When KTaO3 (Pm-3m) is measured, the band gap is 3.5 eV (n-type). Within r2SCAN+rVV10, Ag_Ta in perovskite potassium tantalate (12.5% Ag) (remark: doubtful) is found to have a computed largest eigenvalue gap in the neighborhood of the Fermi level of 1.433 eV.
Zn_Ga in Ga2Al2AsSb3 (P-4m2, tetragonal) (1 in 8) was studied in HSE06, where its computed largest eigenvalue gap in the neighborhood of the Fermi level equals 0.968 eV and its computed E_LUMO − E_HOMO equals 0.000 eV.
In experiments on undoped LaVO4 (monoclinic monazite, P21/c), the band gap is 3.5 eV (powder). Sc_V in tetragonal lanthanum vanadate (1 in 6) was studied in HSE06, where its computed largest eigenvalue gap in the neighborhood of the Fermi level equals 3.304 eV, its computed E_LUMO − E_HOMO equals 0.000 eV and its highest spin moment of any atom equals 0.393 μB.
Measurements on Ga0.6In0.4P (alloy, F-43m) find an optical gap of 1.85 eV (continuous film 3-3.5 nm thick on GaP(111), ion-implanted and annealed, light absorption edge extrapolation). V_In^0 in In2Ga3P5 (I-4m2, tetragonal) (30-atom cell) was studied in r2SCAN+rVV10, where its computed largest eigenvalue gap in the neighborhood of the Fermi level equals 1.369 eV and its computed E_LUMO − E_HOMO equals 0.000 eV.
Within PBEsol, S substituting for As (site 3 of 4) in In2Al5P3As4 (R3m) (1 in 12) (remark: doubtful: it relaxed to a cell whose proportions differ from the given one's by over 8%) is found to have a computed largest eigenvalue gap in the neighborhood of the Fermi level of 1.033 eV and a computed E_LUMO − E_HOMO of 0.000 eV.
In experiments on undoped CuSiO3 (dehydrated dioptase, R-3), the band gap is 3.52 eV (powder, 300 K, UV-VIS reflectance). Mg substituting for Si in CuSiO3 (Pmma) (1 in 8) was studied in HSE06 (remark: not the ground state), where its computed largest eigenvalue gap in the neighborhood of the Fermi level equals 1.641 eV, its computed E_LUMO − E_HOMO equals 1.160 eV, its total spin moment per cell equals 6 μB and its highest spin moment of any atom equals 0.755 μB.
Within evGW0@r2SCAN, scheelite-type zirconium germanate is found to have a computed largest eigenvalue gap in the neighborhood of the Fermi level of 6.249 eV and a computed E_LUMO − E_HOMO of 6.249 eV.
Ge_Cl^0 (site 2 of 2) in Li2PbGeCl6 (R3, rhombohedral) (40-atom cell) was studied in HSE06, where its computed largest eigenvalue gap in the neighborhood of the Fermi level equals 1.596 eV, its computed E_LUMO − E_HOMO equals 1.594 eV, its total spin moment per cell equals 1 μB and its highest spin moment of any atom equals 0.288 μB.
Within HSE06, B substituting for Zn in KLiZnO2 (C2/m) (1 in 6) is found to have a computed largest eigenvalue gap in the neighborhood of the Fermi level of 3.473 eV and a computed E_LUMO − E_HOMO of 0.000 eV.
Ti_Sc in ScBiSe3 (R3m, rhombohedral) (25% Ti) was studied in rVV10, where its computed largest eigenvalue gap in the neighborhood of the Fermi level equals 0.654 eV and its computed E_LUMO − E_HOMO equals 0.000 eV.
Within WC, CaCrF5 (C2/m, monoclinic) is found to have a computed largest eigenvalue gap in the neighborhood of the Fermi level of 1.597 eV and a computed E_LUMO − E_HOMO of 1.597 eV.
Pt_Si^0 (site 1 of 2) in Ti2Pt2GeSi (R3m, rhombohedral) (48-atom cell) was studied in r2SCAN, where its computed largest eigenvalue gap in the neighborhood of the Fermi level equals 0.561 eV and its computed E_LUMO − E_HOMO equals 0.000 eV.
Sb_N (site 4 of 6) in AlB2N3 (Pm, monoclinic) (1 in 36) was studied in rev-vdW-DF2, where its computed largest eigenvalue gap in the neighborhood of the Fermi level equals 1.399 eV and its computed E_LUMO − E_HOMO equals 1.399 eV.
Experimentally, undoped YVO4 (I41/amd) has a band gap of 3.7 eV (phosphor host, Eu activated). Within B3LYP, H_O in scheelite-type yttrium orthovanadate (I41/a, tetragonal) (12.5% H) is found to have a computed largest eigenvalue gap in the neighborhood of the Fermi level of 2.875 eV, a computed E_LUMO − E_HOMO of 2.875 eV, a total spin moment per cell of 1 μB and a highest spin moment of any atom of 0.690 μB.
Within PBEsol, Cl_Se (next to 3 Cd and 1 Zn) in Cd2Zn3Se2Te3 (Cm, monoclinic) (16.7% Cl) is found to have a computed largest eigenvalue gap in the neighborhood of the Fermi level of 0.729 eV and a computed E_LUMO − E_HOMO of 0.000 eV.
RuC4O4 (ruthenium tetracarbonyl) (Ibam, orthorhombic) was studied in r2SCAN+rVV10, where its computed largest eigenvalue gap in the neighborhood of the Fermi level equals 2.446 eV and its computed E_LUMO − E_HOMO equals 2.446 eV.
When CuIn0.75Al0.25Se2 (alloy, I-42d) is measured, the band gap is 1.2 eV (film, optical transmission). Within r2SCAN+SOC, Zn_In (site 1 of 3) in Cu4In3AlSe8 (P1, triclinic) (1 in 6) is found to have a computed largest eigenvalue gap in the neighborhood of the Fermi level of 0.479 eV and a computed E_LUMO − E_HOMO of 0.000 eV.
Within MN12-SX, Mg4Zn4S5Te3 (P3m1, trigonal) is found to have a computed largest eigenvalue gap in the neighborhood of the Fermi level of 0.976 eV and a computed E_LUMO − E_HOMO of 0.976 eV.
Within PBEsol, As_Se (site 2 of 2) in a sheet of Pt2SSe3 (1 in 12) is found to have a computed largest eigenvalue gap in the neighborhood of the Fermi level of 1.076 eV and a computed E_LUMO − E_HOMO of 0.000 eV.
Experiment gives ZnSe0.5Te0.5 (alloy, F-43m) a band gap of 2.12 eV. Zn2SeTe (Pmm2, orthorhombic) was studied in r2SCAN-L, where its computed largest eigenvalue gap in the neighborhood of the Fermi level equals 1.049 eV and its computed E_LUMO − E_HOMO equals 1.049 eV.
A neutral Na vacancy in KNaNbOF5 (P4/nmm) (36-atom cell) was studied in optB88-vdW, where its computed largest eigenvalue gap in the neighborhood of the Fermi level equals 4.382 eV and its computed E_LUMO − E_HOMO equals 0.000 eV.
Within B1WC, N_O (site 2 of 2) in LuH2O2Cl (Pnma, orthorhombic) (6.25% N) is found to have a computed largest eigenvalue gap in the neighborhood of the Fermi level of 3.035 eV, a computed E_LUMO − E_HOMO of 2.655 eV, a total spin moment per cell of 1 μB and a highest spin moment of any atom of 0.520 μB.
Sb substituting for Te (site 1 of 2) in PbSn5Te6 (C2/m) (1 in 18) was studied in HSE06 (remark: doubtful: the cells may differ in a second way, such as a distortion that only some of them made, so their differences needn't come from the stated change), where its computed largest eigenvalue gap in the neighborhood of the Fermi level equals 0.361 eV.
In the lab, LaGaO3 (orthorhombic perovskite, Pnma) shows a band gap of 4.4 eV. Within DD-PBE0, rhombohedral lanthanum gallate (R-3c, rhombohedral) is found to have a computed largest eigenvalue gap in the neighborhood of the Fermi level of 5.847 eV and a computed E_LUMO − E_HOMO of 5.847 eV.
Within HSE06, CsKCl2F2 (I4mm, tetragonal) is found to have a computed largest eigenvalue gap in the neighborhood of the Fermi level of 4.541 eV and a computed E_LUMO − E_HOMO of 4.541 eV.
Within r2SCAN, Ge2Bi2S2Te3 (R3m, rhombohedral) is found to have a computed largest eigenvalue gap in the neighborhood of the Fermi level of 0.651 eV and a computed E_LUMO − E_HOMO of 0.651 eV.
Within HSE06, As_P^0 in In2Ga2PAs3 (Fmm2, orthorhombic) (32-atom cell) is found to have a computed largest eigenvalue gap in the neighborhood of the Fermi level of 0.858 eV and a computed E_LUMO − E_HOMO of 0.858 eV.
Mn substituting for Ag in MgAg2SnSe4 (I-42m) (1 in 10) was studied in r2SCAN (remark: doubtful: the moment doesn't fit the electron count, so bands are partly filled on this k-mesh), where its computed largest eigenvalue gap in the neighborhood of the Fermi level equals 0.356 eV and its computed E_LUMO − E_HOMO equals 0.000 eV.
Within HSE06, V_O^0 in SrSc2O4 (strontium scandate) (Fd-3m, cubic) (56-atom cell) is found to have a computed largest eigenvalue gap in the neighborhood of the Fermi level of 3.627 eV and a computed E_LUMO − E_HOMO of 1.563 eV.
Ga2Al2P3Sb (Amm2) was studied in r2SCANh, where its computed largest eigenvalue gap in the neighborhood of the Fermi level equals 0.982 eV and its computed E_LUMO − E_HOMO equals 0.982 eV.
When WO3 (P21/c) is measured, the band gap is 2.6 eV. gamma-tungsten trioxide was studied in rVV10, where its computed largest eigenvalue gap in the neighborhood of the Fermi level equals 1.539 eV and its computed E_LUMO − E_HOMO equals 1.539 eV.
A neutral Rb vacancy in CsRbH2 (Cmmm) (under +1.2% of biaxial strain in the (110) plane, 32-atom cell) was studied in AM05, where its computed largest eigenvalue gap in the neighborhood of the Fermi level equals 2.433 eV and its computed E_LUMO − E_HOMO equals 0.000 eV.